Calculated properties

With DFT-HSE06, we obtain for YCu4Al2 (#139) (remark: doubtful: it includes the strain energy of another functional's geometry) a ΔEf of -0.37 eV/atom. Calculations on BeZnSe2 (#26) with DFT (LDA) yield a ΔEf of -0.73 eV/atom. With PET-OMat-S (machine-learned potential), we obtain for LaYCo (#71) a ΔEf of -0.12 eV/atom. With BLYP, we obtain for Ti2Nb4C3 (#164) (remark: doubtful: it includes the strain energy of another functional's geometry) a ΔEf of -0.58 eV/atom. With DFT (LDA), we obtain for YSc4AlN6 (#164) a ΔEf of -2.08 eV/atom. Calculations on CoMnCr4Se8 (F-43m) with DFT-HSE06 (remark: not the ground state) yield a ΔEf of -0.91 eV/atom. With DFT-HSE06, we obtain for MgCdZnS3 (#44) (remark: doubtful: it includes the strain energy of another functional's geometry) a ΔEf of -1.06 eV/atom. Calculations on Bi3Sb3WO12 (#146) with DFT-PBEsol yield a ΔEf of -1.49 eV/atom. With DFT-PBEsol, we obtain for Li2HgSiSe2Te2 (#42) a ΔEf of -0.56 eV/atom. Calculations on Rb2TeS2F4 (#12) with DFT-PBEsol yield a ΔEf of -1.66 eV/atom. With DFT-r2SCAN, we obtain for YRbO2 (#166) a ΔEf of -2.75 eV/atom. Calculations on Cs3Rb2AgSb2 (R-3m) with N12 (remark: doubtful: it includes the strain energy of another functional's geometry) yield a ΔEf of -0.25 eV/atom. Calculations on CsNaMg2As2 (#99) with PET-OMat-S (machine-learned potential) yield a ΔEf of -0.62 eV/atom. Calculations on LiFeBr4 (I-4) with SCAN+rVV10 (remark: doubtful: it relaxed to a cell whose proportions differ from the given one's by over 8%) yield a ΔEf of -1.21 eV/atom. With DFT-r2SCAN, we obtain for TiZrSSe3 (#156) (remark: doubtful: it includes the strain energy of another functional's geometry) a ΔEf of -1.48 eV/atom. With DFT-PBEsol, we obtain for KRhS2 (P-3m1) a ΔEf of -0.83 eV/atom. With DFT-r2SCAN, we obtain for Hf3Zr5S4 (Cm) a ΔEf of -1.22 eV/atom. Calculations on WRh2Al (P4/mmm) with DFT-PBEsol yield a ΔEf of -0.62 eV/atom. Calculations on SrHfO3 (#63) with LAK (remark: doubtful: it includes the strain energy of another functional's geometry) yield a ΔEf of -3.65 eV/atom. Experiment gives SrHfO3 (Pnma) a formation enthalpy of -1784 kJ/mol (298 K, Kubaschewski's thermochemical tables). With DFT-PBEsol, we obtain for AgZnGaSe3 (Cm) a ΔEf of -0.48 eV/atom. With DFT (LDA), we obtain for Na6Ga2As3P (Cm) (remark: doubtful: it relaxed to a cell whose proportions differ from the given one's by over 8%) a ΔEf of -0.46 eV/atom. With rev-vdW-DF2, we obtain for ZrW2B2 (#139) (remark: doubtful: it includes the strain energy of another functional's geometry) a ΔEf of -0.34 eV/atom. Calculations on ZnCd3SeS2Te (#8) with r2SCAN+D3(BJ)-ATM yield a ΔEf of -0.71 eV/atom. Calculations on Al2Ga2N2PAs (#42) with DFT-r2SCAN yield a ΔEf of -0.53 eV/atom. With r2SCAN+D3(BJ), we obtain for CdZn3GeO6 (#160) a ΔEf of -1.40 eV/atom. With MS0, we obtain for AgMn2InTe4 (#121) a ΔEf of -0.38 eV/atom. With DFT-r2SCAN, we obtain for Y2ZrIr3 (#164) a ΔEf of -0.87 eV/atom. Calculations on VIrGa (#189) with DFT-HSE06 yield a ΔEf of -0.60 eV/atom. With PET-OMat-S (machine-learned potential), we obtain for BeCu2SnTe4 (I-42m) a ΔEf of -0.20 eV/atom. Calculations on YOs (#194) with DFT-r2SCAN yield a ΔEf of -0.27 eV/atom. Calculations on CaPbO3 (C2/m) with r2SCAN+rVV10 yield a ΔEf of -1.93 eV/atom. Calculations on Zr3SnO8 (I-42m) with DFT-PBEsol yield a ΔEf of -3.03 eV/atom.